Calculated properties

According to DFT (PBEsol), CaMgHfGe2 in Cmmm (+2% biaxial strain in the (001) plane, other dimensions held) has a mean distance to the closest neighbouring atom of 2.755 Å, a shortest bond length from Ca to its first coordination sphere of 2.954 Å and a distance from Ca to its farthest first-shell neighbor of 3.301 Å.

Experiment gives GaP0.5As0.5 (alloy, F-43m) a smallest direct gap of 2.04 eV (polycrystal, 1e+17 carriers per cm³, 300 K, electroreflectance). According to rSCAN, ordered GaP0.5As0.5 in Cm, No. 8 (+3% uniaxial strain along [100]) has a computed minimum direct band gap of 1.332 eV.

When unstrained Fe0.5Ni0.5 (alloy, Fm-3m) is measured, the saturation moment per atom is 1.69 μB (experimental value quoted from Swartzendruber et al.). According to DFT (PBEsol), L10 NiFe (+1.6% uniaxial strain along [001], other dimensions held) has a net magnetic moment μ of 1.58 μB per atom.

In experiments on unstrained BN (F-43m), the volume is 5.91 Å³/atom (diffraction). According to PET-OMAD-S (machine-learned potential), w-boron nitride in P6_3mc, No. 186 (-1.6% biaxial strain in the (11-20) plane) has a mean atomic volume of 5.7 Å3/atom.